Task: estimate the HSE06 result for Rb₃Ag₃P₂ [R3̄m, No. 166].
Answer: computed Eg^dir 2.00 eV

Task: estimate the r2SCANh result for ordered ZnSe₀.₅S₀.₅ [P4̄m2, No. 115].
Answer: computed Eg^dir 2.79 eV, computed band gap with SOC 2.70 eV, density 4.76 g/cm³ and energy above the convex hull of competing phases 10 meV/atom

Task: estimate the HSE06 result for Ba₃FeTa₂O₉ [P3̄m1, No. 164].
Answer: computed Eg^dir 2.51 eV and computed band gap with SOC 2.23 eV

Q: What does HSE06 give for PaVO5 [C2/c]?
A: The computed Eg^dir is 4.47 eV and the computed band gap with SOC is 4.29 eV.

Q: What does HSE06 give for Ba₃(BO₃)As [P6₃/mmc, No. 194]?
A: The computed Eg^dir is 2.48 eV and the computed band gap with SOC is 2.29 eV.

Task: estimate the r2SCAN result for barium metaniobate [Pmma, No. 51].
Answer: computed Eg^dir 2.94 eV
In experiments on BaNb2O6 (C2221), the band gap is 3.77 eV (powder, diffuse reflectance).

Q: What does HSEsol give for K₂CuNbSe₄ [Fddd, No. 70]?
A: The computed Eg^dir is 2.70 eV, the computed band gap with SOC is 2.50 eV, the density is 4.01 g/cm³ and the energy above the convex hull of competing phases is -6 meV/atom.

Task: estimate the HSE06 result for tetragonal lead bismuth niobate.
Answer: computed Eg^dir 3.63 eV, density 8.43 g/cm³ and energy above the convex hull of competing phases 42 meV/atom

Q: What does HSE06 give for Na₂UTeO₇ [Imma, No. 74]?
A: The computed Eg^dir is 3.53 eV.

Q: What does HSE06 give for Ta₂Mo₂O₁₁ [R3̄m, No. 166]?
A: The computed Eg^dir is 4.06 eV.

Task: estimate the HSE06 result for KGd₂CuS₄ [Cmcm, No. 63].
Answer: computed Eg^dir 2.05 eV

Task: estimate the HSE06 result for MgPt₃O₆ [Cmmm, No. 65].
Answer: computed Eg^dir 1.37 eV